Computed values

Compound	Symmetry	Case	Method	Result	experiment
C₄La₂NiPt₂Sc	Cmcm	-	r2SCAN	calculated band gap 0.00 eV	-
CMn₂	Pnnm	(011)-oriented surface	r2SCAN	vacuum work function 3.56 eV	-
AlMn₄O₁₂SiW₂	P-1	-	r2SCAN+U	largest atomic magnetic moment 4.19 Bohr magnetons; magnetisation μ0M 0.00 T; energy of the lowest non-ferromagnetic order relative to the ferromagnetic state -53 meV per magnetic atom	-
zinc-blende AlN	-	-	HSE06	calculated direct band gap 5.58 eV	AlN (F-43m): smallest direct gap = 5.93 eV (film, spectroscopic ellipsometry)